{"compound": "hexagonal LiO", "system": "initial symmetry P63/mmc", "method": "RPA@r²SCAN", "E_f [eV/atom]": -1.60, "experiment": "formation enthalpy = -634.3 kJ/mol for Li2O2 (298.15 K)"}
{"compound": "MgCd4Zn2Te7", "space_group": "Imm2, orthorhombic", "method": "PET-MAD-S 1.6 (machine-learned potential)", "E_f [eV/atom]": -0.65}
{"compound": "PtPdSi2", "space_group": "Fm-3m", "method": "AM05", "remark": "doubtful: it includes the strain energy of another functional's geometry", "E_f [eV/atom]": -0.39}
{"compound": "HfZr2N", "space_group": "Cmmm, orthorhombic", "method": "BLYP", "E_f [eV/atom]": -0.99}
{"compound": "NaIn2Br3", "space_group": "C2/m, monoclinic", "system": "C2 chemical order, 50% hetero-pairs", "method": "SCAN", "remark": "doubtful: it includes the strain energy of another functional's geometry", "E_f [eV/atom]": -1.15}
{"compound": "HgMgSeTe", "space_group": "Pmn21", "method": "DFT-LDA", "remark": "doubtful: it includes the strain energy of another functional's geometry", "E_f [eV/atom]": -0.63}
{"compound": "Ni5AgSe", "space_group": "P4/mmm, tetragonal", "method": "optB88-vdW", "remark": "doubtful: it includes the strain energy of another functional's geometry", "E_f [eV/atom]": 0.11}
{"compound": "ordered Ta1.5Nb0.5WCu", "space_group": "Pmm2, orthorhombic", "method": "optB88-vdW", "remark": "doubtful: it includes the strain energy of another functional's geometry", "E_f [eV/atom]": 0.05}
{"compound": "WMoRu5Ir", "space_group": "P1, triclinic", "method": "DFT (PBEsol)", "E_f [eV/atom]": -0.15}
{"compound": "ordered Cd0.2Zn0.8S0.4Te0.6", "space_group": "Cm, monoclinic", "method": "DFT (r2SCAN)", "E_f [eV/atom]": -0.68}
{"compound": "ordered In0.5Al0.5Te", "space_group": "I4/mcm, tetragonal", "system": "initial symmetry I4/mcm", "method": "PET-MAD-S 1.6 (machine-learned potential)", "E_f [eV/atom]": -0.48}
{"compound": "LaAlSiO5", "space_group": "C2/c, monoclinic", "method": "LAK", "E_f [eV/atom]": -3.46}
{"compound": "Sr2In6Sn", "space_group": "P-3m1", "method": "DFT (r2SCAN)", "E_f [eV/atom]": -0.40}
{"compound": "Ca3V2O8", "space_group": "C2/m, monoclinic", "method": "hybrid DFT (HSE06)", "E_f [eV/atom]": -2.95, "experiment": "Ca3V2O8 (R3c): formation enthalpy = -3780 kJ/mol (298 K, thermochemical tables)"}
{"compound": "TiVO4", "space_group": "Pmc2_1, orthorhombic", "method": "hybrid DFT (HSE06)", "E_f [eV/atom]": -2.85}
{"compound": "MgZn5Te6", "space_group": "P3m1, trigonal", "method": "DFT (PBEsol)", "E_f [eV/atom]": -0.46}
{"compound": "SrCaZnS3", "space_group": "Cmcm, orthorhombic", "method": "DFT-LDA", "remark": "doubtful: it includes the strain energy of another functional's geometry", "E_f [eV/atom]": -1.78}
{"compound": "Rb2NiCl5", "space_group": "I4mm, tetragonal", "method": "hybrid DFT (HSE06)", "E_f [eV/atom]": -1.47}
{"compound": "PbCd3S4", "space_group": "Cc, monoclinic", "method": "DFT (r2SCAN)", "E_f [eV/atom]": -0.69}
{"compound": "Ti2FeCo9", "space_group": "P4/mmm", "method": "PET-OMat-S (machine-learned potential)", "E_f [eV/atom]": -0.16}
{"compound": "NbSe2", "space_group": "P6_3mc, hexagonal", "method": "rev-vdW-DF2", "E_f [eV/atom]": -0.88}
{"compound": "NbWMo2Rh2", "space_group": "Imm2, orthorhombic", "method": "hybrid DFT (HSE06)", "E_f [eV/atom]": 0.02}
{"compound": "TaBi2", "space_group": "Pnma, orthorhombic", "method": "PET-OMat-S (machine-learned potential)", "E_f [eV/atom]": 0.46}
{"compound": "SrPdSb3", "space_group": "I4mm, tetragonal", "method": "AM05", "E_f [eV/atom]": -0.52}
{"compound": "SiSe2", "space_group": "Pa-3", "method": "rev-vdW-DF2", "E_f [eV/atom]": -0.01, "experiment": "SiSe2 (Ibam): formation enthalpy = -180 kJ/mol (298 K, thermochemical tables)"}
{"compound": "ordered Ta0.5Nb0.5Co", "space_group": "P2_1/m, monoclinic", "method": "DFT (PBEsol)", "E_f [eV/atom]": -0.22}
{"compound": "SrHfGe2O6", "space_group": "F-43m, cubic", "method": "MACE-MPA-0 (machine-learned potential)", "E_f [eV/atom]": -2.40}
{"compound": "C4H6O", "space_group": "C2/c, monoclinic", "method": "HSE06+D3(BJ)", "E_f [eV/atom]": -0.21}
{"compound": "CsKMoBr6", "space_group": "F-43m", "method": "DFT (PBEsol)", "E_f [eV/atom]": -1.27}
{"compound": "CSe2", "space_group": "P4_2/mnm, tetragonal", "system": "initial symmetry P42/mnm", "method": "RPA@r²SCAN", "E_f [eV/atom]": 0.67}
{"compound": "SbInO3", "space_group": "Pnma, orthorhombic", "method": "DFT (PBEsol)", "E_f [eV/atom]": -1.45}
{"compound": "MgAuZn2Ge", "space_group": "I4mm", "method": "DFT (PBEsol)", "E_f [eV/atom]": -0.19}